First-principles data

According to DFT-r2SCAN, the titanium tin molybdenum sulfide Ti2SnMoS8 (C2/m) (+5.4% shear strain between [010] and [100]) has a density of states within about 0.4 eV of the Fermi level of 0.380 states/eV per atom.

At the DFT-PBE level, a sheet of nickel bromide NiBr2 (+1% uniaxial strain in its plane, at right angles to a shortest lattice vector) shows a largest spin moment on one atom of 1.399 μB, an energy relative to the unstrained cell of 0.538 meV/atom and a uniaxial stress, positive in tension of 0.434 N/m.

According to DFT-PBEsol, Ga3Al2AsSb4 (Cm) has a lattice constant a of 14.16 Å, a lattice constant b of 4.283 Å, a lattice constant c of 10.46 Å, a density of 4.965 g/cm³, a mean distance to the nearest neighbour of 2.578 Å and a β of the conventional cell of 119.6 °.

At the TPSS level, In3Al2As2Sb3 (Imm2) (remark: doubtful: the gap is so narrow that the bands may be crossed or inverted) shows a computed band gap of 0.11 eV.

At the PET-OMat-S (machine-learned potential) level, the tantalum carbide TaC (Fm-3m) (on the lattice of VC) shows a shear modulus (Hill average) of 268.7 GPa, a Young's modulus (Hill average) of 725.0 GPa, an elastic constant C11 of 1675 GPa, an elastic constant C12 of 364.2 GPa, an elastic constant C44 of 133.0 GPa and a Poisson's ratio (Hill average) of 0.349. In experiments on unstrained TaC (B1, Fm-3m), the shear modulus is 220 GPa (300 K). In experiments on unstrained TaC (face centered cubic, Fm-3m), the Poisson's ratio is 0.24. In experiments on unstrained TaC (face-centered cubic, Fm-3m), the Young's modulus is 537 GPa.

According to DFT-PBEsol, the cadmium manganese selenide CdMnSe2 (Cm) has a mean electron effective mass of 0.16 m_e.

At the DFT-PBEsol level, HfTi3Se5O3 (Pmm2) (at 9 GPa) shows a lattice constant a of 3.210 Å, a lattice constant b of 8.588 Å, a lattice constant c of 7.440 Å, a density of 6.194 g/cm³, a mean distance to the nearest neighbour of 2.106 Å and a shortest distance from Hf to its first shell of neighbours of 1.975 Å.

According to DFT-PBE, a sheet of tin selenide SnSe2 (+2.4% uniaxial strain in its plane, at right angles to a shortest lattice vector) has an ionization energy of 6.05 eV.

At the DFT (LDA) level, InGe2SbTe5 (P3m1) shows a volume of 28.2 Å³/atom.

According to PBE+D3(BJ), the indium sulfide InS (R3m) has a volume of 26.3 Å³/atom. As measured, InS (Pnnm) has a volume of 23.29 Å³/atom (diffraction).

At the DFT-PBE level, CoNi3Cu2Sn6 (P-3m1) shows a volume of 18.5 Å³/atom.

According to DFT-PBEsol, Ca3La3Sn2 intermetallic (Pmmm) (-3% biaxial strain in the (001) plane) has a density of states within about 0.2 eV of the Fermi level of 0.996 states/eV per atom, an energy relative to the unstrained cell of 16.51 meV/atom and a mean in-plane stress, positive in tension of -2.881 GPa.

According to DFT-PBE, cubic CsSnBr3 has a volume of 41.3 Å³/atom.

At the DFT-PBEsol level, SnGeO4 (Cmmm) (-0.75% biaxial strain in the (001) plane) shows an energy relative to the unstrained cell of 1.473 meV/atom and a mean in-plane stress, positive in tension of -2.563 GPa.

According to DFT-PBE, a sheet of CoBiSbTe4 (remark: doubtful) has a density of states within about 0.2 eV of the Fermi level of 0.452 states/eV per atom.

According to DFT-PBEsol, In2Al3As2Sb3 (Cm) has a lattice constant a of 14.25 Å, a lattice constant b of 4.321 Å, a lattice constant c of 10.61 Å, a density of 4.822 g/cm³, a mean distance to the nearest neighbour of 2.590 Å and a β of the conventional cell of 119.5 °.

According to DFT (LDA), Sn2Ge5Si (Aem2) has a volume of 24.8 Å³/atom.

At the SevenNet-l3i5+D3(BJ) (machine-learned potential) level, Ta2O5 (I4/mmm) shows a volume of 19.1 Å³/atom. In experiments on Ta2O5 (Pmmm), the volume is 12.73 Å³/atom (diffraction).

According to PBE+U, Li3CrP2O8 (C2/m) has a volume of 9.9 Å³/atom.

According to DFT-PBE, the iridium oxide IrO2 (P42/mnm) has a volume of 11.0 Å³/atom. Experiment gives it a volume of 10.68 Å³/atom (diffraction).

At the DFT-PBEsol level, the titanium hydride Ti4H5 (P-42m) (+1.5% biaxial strain in the (001) plane) shows a density of states within about 0.2 eV of the Fermi level of 0.565 states/eV per atom, an energy relative to the unstrained cell of 1.398 meV/atom and a mean in-plane stress, positive in tension of 1.858 GPa.

According to DFT-PBE, the lanthanum aluminum oxide LaAlO3 (I4/mcm) (+2% uniaxial strain along [001]) has a lattice constant a of 5.352 Å, a lattice constant c of 7.815 Å, a density of 6.346 g/cm³, a mean distance to the nearest neighbour of 2.046 Å, a shortest distance from La to its first shell of neighbours of 2.542 Å and a longest distance from La to its first shell of neighbours of 2.911 Å. When unstrained LaAlO3 (perovskite, R-3c) is measured, the density is 6.532 g/cm³ (from unit-cell volume).

At the PET-MAD-S 1.6 (machine-learned potential) level, SrAl4 intermetallic (I4/mmm) (+3% uniaxial strain along [001], other dimensions held) (remark: without LO-TO splitting) shows a highest zone-center phonon frequency of 326 cm-1.

According to DFT-PBE, the tantalum arsenide TaAs (I41md) has an elastic constant C44 of 89.20 GPa, a Poisson's ratio (Hill average) of 0.276, a longitudinal speed of sound in a polycrystal of 4.989 km/s, a transverse speed of sound in a polycrystal of 2.775 km/s and an elastic Debye temperature of 353.5 K.

At the DFT-PBEsol level, CdHgTe2 (P3m1) (-1% uniaxial strain along [11-20]) shows a computed band gap of 0.00 eV.

According to MACE-MPA-0+D3(BJ) (machine-learned potential), the hafnium zirconium selenide Hf3Zr2Se10 (P-3m1) (+0.5% biaxial strain in the (0001) plane) has a lowest optical phonon at the zone centre (negative if imaginary) of 12.53 cm⁻¹.

At the SevenNet-0 (machine-learned potential) level, Sn3S2Se4 (P-3m1) (P-3m1 order with 17% unlike pairs) (remark: doubtful: it includes the strain energy of another functional's geometry) shows an energy relative to the P3m1 order of -0.437 meV/atom.

According to DFT-PBEsol, antiferrodistortive SrTiO3 has a volume of 11.8 Å³/atom. Experimentally, SrTiO3 (I4/mcm) has a volume of 11.84 Å³/atom (diffraction).

At the rigid-ion Morse (force field) level, the barium strontium titanium oxide BaSrTi2O6 (Pm) (remark: doubtful) shows a volume of 12.4 Å³/atom.

At the DFT-PBE level, GeC (P-6m2) shows a density of 6.186 g/cm³, a mean distance to the nearest neighbour of 2.253 Å, a lattice constant a of 3.077 Å, a lattice constant c of 2.771 Å and a shortest distance from Ge to another atom of 2.253 Å.

According to GFN1-xTB (tight binding), zinc-blende GaAs (F-43m) (-3% uniaxial strain along [001], other dimensions held) (remark: without LO-TO splitting) has a highest zone-center phonon frequency of 226 cm-1. Experimentally, unstrained GaAs (F-43m) has a highest zone-centre phonon of 267.5 cm⁻¹ (zone-centre TO phonon).

At the DFT (LDA) level, Al3As2P (P3m1) (remark: without LO-TO splitting) shows a highest zone-center phonon frequency of 433 cm-1.